{"compound": "trigonal Ta2WSiC4", "space_group": "P3m1", "system": "under biaxial strain of +1.6% in the (0001) plane", "method": "r2SCAN+SOC", "volume [Å³ per atom]": 13.1}
{"compound": "ZnInGaZrN4", "space_group": "Pm", "method": "DFT-r2SCAN", "volume [Å³ per atom]": 13.6}
{"compound": "rhombohedral MgYScHfO6", "space_group": "R3", "method": "MACE-MPA-0+D3(BJ) (machine-learned potential)", "volume [Å³ per atom]": 12.2}
{"compound": "rhombohedral RbLaO2", "space_group": "R3m", "measured": "RbLaO2 (R-3m): volume = 19.82 Å³/atom (diffraction)", "method": "DFT-PBEsol", "volume [Å³ per atom]": 19.4}
{"compound": "monoclinic PtSeSO8", "space_group": "Cm", "system": "under biaxial strain of +0.8% in the (010) plane", "method": "rev-vdW-DF2", "volume [Å³ per atom]": 14.0}
{"compound": "tetragonal LaZnSi", "space_group": "I4_1md", "method": "DFT-PBEsol", "volume [Å³ per atom]": 21.7}
{"compound": "GeAs2Te4", "space_group": "R-3m", "system": "-2.4% uniaxial strain along [1-100]", "method": "rVV10", "volume [Å³ per atom]": 29.0}
{"compound": "tetragonal NaCuGaBO4", "space_group": "I-4", "method": "MACE-MPA-0 (machine-learned potential)", "volume [Å³ per atom]": 10.5}
{"compound": "cubic AgSnSb", "space_group": "F-43m", "system": "under uniaxial strain of +0.75% in the [001] direction", "method": "DFT-HSE06", "volume [Å³ per atom]": 26.3}
{"compound": "monoclinic SnPbCdO2Cl2", "space_group": "Cm", "method": "DFT (LDA)", "volume [Å³ per atom]": 19.9}
{"compound": "tetragonal Ti3WRu2", "space_group": "P4/mmm", "method": "PET-MAD-S 1.6 (machine-learned potential)", "volume [Å³ per atom]": 15.0}
{"compound": "monoclinic Cd2HgZnSe4", "space_group": "Cm", "method": "DFT-HSE06", "volume [Å³ per atom]": 27.5}